Computed values

Crystal	Space group	Case	Functional	Remark	Result	expt.
Si₃C	P-4m2	(001) plane strained biaxially by +0.8%	DFT (PBEsol)	-	εzz (z normal to the (001) plane) -0.611 %	-
Co3Ge	Pm-3m	-	PBEsol+SOC	-	mean density of states in a window of roughly ±0.2 eV centred on EF 1.667 states/eV per atom; max. atomic spin moment ms 1.068 μB; maximum magnitude of the site-projected orbital moment 0.081 μB	-
La2CaSnO6	R-3	-	DFT-LDA	-	volume per atom 14 Å³/atom	-
Ba₂Y₂AgAuSe₂Te₄	Amm2	-	HSE06 hybrid DFT	-	average electron effective mass 0.51 m0	-
Cu₇In	Fm-3m	-	LDA (VWN)	-	mean density of states in a window of roughly ±0.2 eV centred on EF 0.240 states/eV per atom	-
Sc₄La₃BiO₁₂	P1	(001) plane strained biaxially by -1%	DFT (PBEsol)	without LO-TO splitting	highest Γ-point phonon frequency 693 1/cm	-
Cs2SnCl5Br	I4mm	-	r2SCAN meta-GGA	-	volume per atom 33 Å³/atom	-
YHTeSe	Pm	-	DFT-LDA	-	E_f -1.0 eV/atom	-
Sr₂SnO₂Se₂	C2/m	-	DFT (PBEsol)	-	E_f -1.9 eV/atom	-
Cd₄Hg₂S₃TeSe₂	Cm	(001) plane strained biaxially by -2.4%	HSE06 hybrid DFT	-	computed band gap 0.6 eV	-
MgPd₂Al	Fm-3m	-	r2SCAN meta-GGA	doubtful	Fermi velocity averaged over the Fermi surface 9.538 10⁵ m/s	-
ScTlTe2	R-3m	-	HSE06 hybrid DFT	-	computed band gap 0.7 eV	-
beta-white P	-	-	rVV10	without LO-TO splitting	highest Γ-point phonon frequency 581 1/cm	P (orthorhombic A17 black phosphorus, Cmce): highest zone-centre phonon 467 cm⁻¹ (Raman)
Mg₄RhAu	P4/mmm	-	WC	-	mean density of states in a window of roughly ±0.2 eV centred on EF 0.280 states/eV per atom	-
RbPdO6Br	P312	-	DD-RSH-CAM	-	computed band gap 4.9 eV	-
AlTaO₄	P2/c	-	HSE06 hybrid DFT	-	computed band gap 5.2 eV	-
HgGeS	P3m1	+1.2% biaxial strain in the (0001) plane	DFT-LDA	doubtful: it relaxed to a cell whose proportions differ from the given one's by over 8%	volume per atom 22 Å³/atom	-
VIrGa	P-62m	-	DFT-LDA	-	computed band gap 0.0 eV	-
CdMn₄Se₄Te	Cm	-	PBEsol+DMFT	not the ground state	computed band gap 1.7 eV	-
GeTiO₄	Cc	(100) plane strained biaxially by -1%	r2SCAN+D3(BJ)-ATM+SOC	-	volume per atom 19 Å³/atom	-
LiZrRhSn	F-43m	-1.5% biaxial strain in the (001) plane	GW (G₀W₀@HSE06)	-	computed band gap 1.8 eV	-
AlInGaBAs₄	Pm	-	r2SCAN meta-GGA	-	lowest q = 0 optical phonon frequency ν_opt (minus sign if imaginary) 60.12 1/cm	-
PtAu3	C2/m	+2.4% biaxial strain in the (001) plane, other dimensions held	r2SCAN meta-GGA	without LO-TO splitting	highest Γ-point phonon frequency 138 1/cm	-
GeSi₃C₃Sn	R3m	-	PET-OMAD-S (machine-learned potential)	-	bulk modulus B0 138 GPa	-
Mg3RuGa3Ge2	P-62m	-	DFT-LDA	-	E_f -0.2 eV/atom	-
LaInGe	C2/m	-	r2SCAN meta-GGA	-	λ 0.394; electronic mean free path at room temperature 7.028 nm	-
Li₂LaInO₄	I-42m	-	PBEsol+D3(BJ)	-	average electron effective mass 0.51 m0	-
Nb2Mo3N5	P-6m2	-	PET-MAD-S 1.6 (machine-learned potential)	-	E_f -0.8 eV/atom	-
Al2NP	P3m1	-	r2SCAN meta-GGA	without LO-TO splitting	highest Γ-point phonon frequency 753 1/cm	-
FrRbAg2TeSe	C2/m	-	DFT (PBEsol)	-	E_f -0.6 eV/atom	-
beta-GaSe	-	uniaxial strain ∥ [1-100]: -1.5%	r2SCAN+D3(BJ)	-	unit cell dimension a 3.715 Å; c 16.16 Å; crystal density 5.064 g/cm³; nearest-neighbor distance averaged over all atoms 2.436 Å; shortest Se nearest-neighbour distance 2.443 Å; first-shell Se bond distance (max.) 2.453 Å	unstrained GaSe (hexagonal, P63/mmc): a = 3.755, c = 15.94 Å, density 5.03 g/cm³
rhombohedral perovskite KNbO₃	-	-	HSE06 hybrid DFT	-	computed band gap 3.7 eV	-